compound, symmetry, method, remark, average volume per atom [Å^3/atom], measured
AgGaS2, Pmn21, DFT (PBEsol), -, 21.5, AgGaS2 (I-42d): volume 21.30 Å³/atom (diffraction)
PdNb, "C2/m, no. 12", PET-MAD-S 1.6 (machine-learned potential), -, 16.5, -
AgSeO3, "P2_1/m, no. 11", r²SCAN+D3(BJ), -, 13.9, -
FeCoMn4, P21/m, DFT (PBEsol), doubtful, 10.5, -
Ni2PdFeMn2, "P4mm, no. 99", SevenNet-0 (machine-learned potential), doubtful: it relaxed to a cell whose proportions differ from the given one's by over 8%, 12.7, -
HgCd4SeTe4, "Imm2, no. 44", r2SCAN meta-GGA, -, 34.0, -
Sn2CaS5, "P-1, no. 2", HSE06 hybrid DFT, -, 24.5, -
In3Al3Rb4, "Imm2, no. 44", HSE06 hybrid DFT, -, 35.6, -
CaBaSb, "P4/nmm, no. 129", DFT (PBEsol), -, 35.6, -
HfScN2, "R-3m, no. 166", PET-OMat-S (machine-learned potential), -, 11.6, -
AlZnLa, "C2/m, no. 12", DFT (PBEsol), -, 22.2, -
NiLaGe, "P4/nmm, no. 129", MACE-MPA-0 (machine-learned potential), -, 21.0, -